Computed values

| Compound | Space group | System | Theory | Remark | Result | experimental value |
|---|---|---|---|---|---|---|
| PtS2 | Pa-3 | - | r2SCAN+D3(BJ) | - | volume 16.6 Å³ per atom | PtS2 (P-3m1): volume 18.26 Å³/atom (diffraction) |
| Mg4Zn3O7 | Imm2 | +1% biaxial strain in the (010) plane | GGA-PBE | - | energy relative to the unstrained cell 1.387 meV/atom; mean in-plane stress, positive in tension 2.382 GPa | - |
| W3MoS4Se4 | Pm | +1.5% uniaxial strain along [010] | HSE06@PBE | - | calculated band gap 1.18 eV | - |
| TaMo3S7Te | Cm | -0.5% biaxial strain in the (100) plane | r2SCAN+D3(BJ) | - | longest distance from S to its first shell of neighbours 2.451 Å; strain normal to the (100) plane 0.198 % | - |
| YAlN2 | P-6m2 | - | MACE-MPA-0 (machine-learned potential) | - | shear modulus (Hill average) 55.67 GPa; Young's modulus (Hill average) 146.3 GPa; elastic constant C11 174.0 GPa; elastic constant C12 127.5 GPa; elastic constant C13 81.52 GPa; elastic constant C33 255.2 GPa | - |
| Al2PAs | F-43m | - | TPSS | doubtful: it includes the strain energy of another functional's geometry | formation energy -0.56 eV per atom | - |
| Pd4AuCuSn2 | Amm2 | - | PET-OMat-S (machine-learned potential) | - | lowest optical phonon at the zone centre (negative if imaginary) 45.68 cm⁻¹ | - |
| MoPtNi | Imm2 | -2% uniaxial strain along [001] | SevenNet-0 (machine-learned potential) | - | energy relative to the unstrained cell 2.384 meV/atom; uniaxial stress, positive in tension -2.846 GPa | - |
| BiInBr6 | - | sheet | HSE | - | calculated smallest direct gap 4.069 eV | - |
| Bi3SbS6 | R3m | - | PET-MAD-S 1.6+D3(BJ) (machine-learned potential) | - | lowest optical phonon at the zone centre (negative if imaginary) 19.64 cm⁻¹ | - |
| HAlO2 | - | sheet, +2.4% uniaxial strain in its plane, at right angles to a shortest lattice vector, other dimensions held | revPBE | - | hole mass (harmonic mean over directions) 0.778 m_e; energy relative to the unstrained cell 3.545 meV/atom; uniaxial stress, positive in tension 3.345 N/m | - |
| klockmannite CuSe | P63/mmc | +1.5% biaxial strain in the (0001) plane | MACE-MPA-0 (machine-learned potential) | - | volume 21.0 Å³ per atom | unstrained CuSe (P63/mmc): volume 19.31 Å³/atom (diffraction) |